First-principles data

## PdBi (Cmc2₁), biaxially strained by +1% in the (001) plane
DFT (PBE) results
lattice parameter a: 9.013 Å
lattice parameter b: 7.394 Å
c-axis lattice parameter: 10.64 Å
volumetric mass density: 11.81 g/cm3
avg. NN distance r_NN: 2.898 Å
shortest center-to-vertex distance in the Pd coordination polyhedron: 2.875 Å
lab value: PdBi (Cmc21): a = 8.707, b = 7.203, c = 10.662 Å (diffraction, on the paper's own axes); unstrained PdBi (sobolevskite, P63/mmc): density 11.88 g/cm³ (X-ray density)

## InGaAlP3 (P3m1), -2% biaxial strain in the (0001) plane
DFT (PBEsol) results
lattice parameter a: 3.873 Å
c-axis lattice parameter: 9.833 Å
volumetric mass density: 3.958 g/cm3
avg. NN distance r_NN: 2.375 Å
shortest center-to-vertex distance in the Al coordination polyhedron: 2.348 Å
maximum first-shell Al–neighbour separation r_max: 2.368 Å

## SnAl₂O₅ (P1̄)
DFT (PBE) results
lattice parameter a: 5.830 Å
lattice parameter b: 7.566 Å
c-axis lattice parameter: 8.487 Å
volumetric mass density: 4.770 g/cm3
avg. NN distance r_NN: 1.902 Å
shortest center-to-vertex distance in the O coordination polyhedron: 1.871 Å

## TlBi (Pm-3m), at 0.5 GPa
DFT (PBEsol) results
lattice parameter a: 3.872 Å
volumetric mass density: 11.83 g/cm3
avg. NN distance r_NN: 3.353 Å
shortest center-to-vertex distance in the Bi coordination polyhedron: 3.353 Å
maximum first-shell Bi–neighbour separation r_max: 3.353 Å
relative change in volume ΔV/V_0: -1.032 %
lab value: TlBi (CsCl type, Pm-3m) at ambient pressure: a = 3.98 Å

## HfBaN₂ (R3m), biaxially strained by -1.2% in the (0001) plane
DFT (PBEsol) results
lattice parameter a: 3.592 Å
c-axis lattice parameter: 20.44 Å
volumetric mass density: 7.503 g/cm3
avg. NN distance r_NN: 2.124 Å
shortest center-to-vertex distance in the Ba coordination polyhedron: 2.477 Å
maximum first-shell Ba–neighbour separation r_max: 2.477 Å

## VTaO₅ (Cm), uniaxial strain ε = +3% along [100]
DFT (PBEsol) results
lattice parameter a: 12.77 Å
lattice parameter b: 3.694 Å
c-axis lattice parameter: 3.862 Å
volumetric mass density: 5.689 g/cm3
avg. NN distance r_NN: 1.804 Å
shortest center-to-vertex distance in the Ta coordination polyhedron: 1.896 Å

## Co₃Rh (P6̄m2), 10 GPa
DFT (PBEsol) results
lattice parameter a: 2.519 Å
c-axis lattice parameter: 7.926 Å
volumetric mass density: 10.66 g/cm3
avg. NN distance r_NN: 2.422 Å
shortest center-to-vertex distance in the Rh coordination polyhedron: 2.519 Å
maximum first-shell Rh–neighbour separation r_max: 2.527 Å

## Sr2InFeO5 (Ima2)
PBE+U results
lattice parameter a: 16.53 Å
lattice parameter b: 5.712 Å
c-axis lattice parameter: 5.589 Å

## Ga₂SiTe (P3m1), biaxially strained by +2% in the (0001) plane
PBE+D3(BJ) results
lattice parameter a: 4.233 Å
c-axis lattice parameter: 6.883 Å
volumetric mass density: 4.589 g/cm3
avg. NN distance r_NN: 2.514 Å
shortest center-to-vertex distance in the Te coordination polyhedron: 2.756 Å
maximum first-shell Te–neighbour separation r_max: 2.860 Å

## beta-silicon nitride, 6 GPa
DFT (PBEsol) results
lattice parameter a: 7.585 Å
c-axis lattice parameter: 2.898 Å
volumetric mass density: 3.226 g/cm3
avg. NN distance r_NN: 1.728 Å
shortest center-to-vertex distance in the N coordination polyhedron: 1.725 Å
maximum first-shell N–neighbour separation r_max: 1.734 Å
lab value: Si3N4 (β, P63/m) at ambient pressure: a = 7.595, c = 2.902 Å (X-ray diffraction), density 3.1 g/cm³ (ceramic, hot-pressed)

## Mn3Sn (P63/mmc), +0.8% biaxial strain in the (0001) plane
DFT (PBEsol) results
lattice parameter a: 5.408 Å
c-axis lattice parameter: 4.230 Å
volumetric mass density: 8.788 g/cm3
avg. NN distance r_NN: 2.504 Å
shortest center-to-vertex distance in the Sn coordination polyhedron: 2.709 Å
maximum first-shell Sn–neighbour separation r_max: 2.723 Å

## AlNiFeRu (F4̄3m)
DFT (PBE) results
lattice parameter a: 5.883 Å
volumetric mass density: 7.915 g/cm3
avg. NN distance r_NN: 2.547 Å